Calculated properties

crystal; space group; system; theory; remark; atomic volume [Å3/atom]; observed
HgZn₃S₃Te; No. 8; -; PBE+D3; -; 23.3; -
MoTe₄Br; No. 2; at 1 GPa; r²SCAN+D3(BJ); -; 29.2; -
Ga₃Sc₂InN₆; No. 156; -; DFT (PBE); -; 10.9; -
VFe₂Co; No. 123; -; MACE-MPA-0 (machine-learned potential); -; 11.9; -
Sr₂SnZrO₆; No. 123; at 9 GPa; CHGNet 0.3.0+D3(BJ) (machine-learned potential); -; 13.4; -
platinum(II) sulfide; No. 84; -; DFT (PBEsol); -; 16.9; PtS (P42/mmc): volume 18.36 Å³/atom (diffraction)
Gd₂Rh₅CoB₂; No. 127; -; PBE+U; -; 14.5; -
SnSiGe₂; No. 156; -; GFN1-xTB (tight binding); -; 25.5; -
WC-type MoN; P-6m2; -2% uniaxial strain along [1-100]; DFT (r2SCAN); -; 10.0; unstrained MoN (P63mc): volume 10.01 Å³/atom (diffraction)
LaPd₂Ge₃; No. 191; -; DFT (PBEsol); -; 18.5; -
MgCu₂VO₄; No. 187; -1.5% biaxial strain in the (0001) plane; DFT (PBE); -; 11.5; -
CaSrTi₂O₆; No. 99; -1.5% biaxial strain in the (001) plane; DFT (PBE); -; 12.4; -
WMoGe₂Si₂; No. 8; +2.4% biaxial strain in the (010) plane; DFT (r2SCAN); -; 14.7; -
Mg₂CdZn₃O₆; No. 8; +0.5% biaxial strain in the (001) plane; MACE-MPA-0 (machine-learned potential); -; 13.1; -
InGa₄AlN₆; No. 156; -; DFT (PBE); -; 12.3; -
AgCd; P-6m2; -; DFT (r2SCAN); -; 18.9; AgCd (Pm-3m): volume 18.46 Å³/atom (diffraction)
manganese aluminum; No. 221; -; DFT (PBEsol); -; 12.4; -
Bi2AlFeO6; R3; -; WC; not the ground state; 11.7; -
zinc blende indium phosphide; No. 216; -; PBE+D3(BJ); -; 25.9; volume 25.41 Å³/atom (diffraction)
In₂B₃P₅; No. 42; at 0.5 GPa; rev-vdW-DF2; -; 18.8; -
W₂MoGeSi₅; No. 8; +1% biaxial strain in the (100) plane; DFT (PBEsol); -; 13.9; -
Sr₃HfZr₂O₉; No. 123; +1% uniaxial strain along [001]; revTPSS; -; 14.3; -
La₂RuTiO₆; No. 225; at 15 GPa; DFT-LDA; -; 11.0; -
TiGeSi₂N₄O₂; No. 1; +2% uniaxial strain along [010]; DFT (PBE); -; 13.9; -
LaY₃N₄; No. 65; +2% biaxial strain in the (001) plane; PET-OMAD-S (machine-learned potential); -; 15.7; -
CoRhAl₂; No. 123; at 12 GPa; PET-OMat-S (machine-learned potential); -; 11.9; -
SiGe; Cm; -; DFT (PBEsol); -; 21.9; -
NaCl-type yttrium monosulfide; -; at 2 GPa; DFT (PBEsol); -; 19.9; YS (Fm-3m) at ambient pressure: volume 20.65 Å³/atom (diffraction)
HfNbAlC; No. 164; +1.5% uniaxial strain along [0001]; PET-MAD-S 1.6 (machine-learned potential); -; 15.5; -
FePt₂Ni; No. 123; +1% biaxial strain in the (110) plane; DFT (PBEsol); -; 13.4; -
NbCoSn; No. 216; +1.5% biaxial strain in the (001) plane; DFT (r2SCAN); -; 17.8; unstrained NbCoSn (F-43m): volume 17.57 Å³/atom (diffraction)
AgVOF4; P21/c; -; PBE+U; -; 15.5; -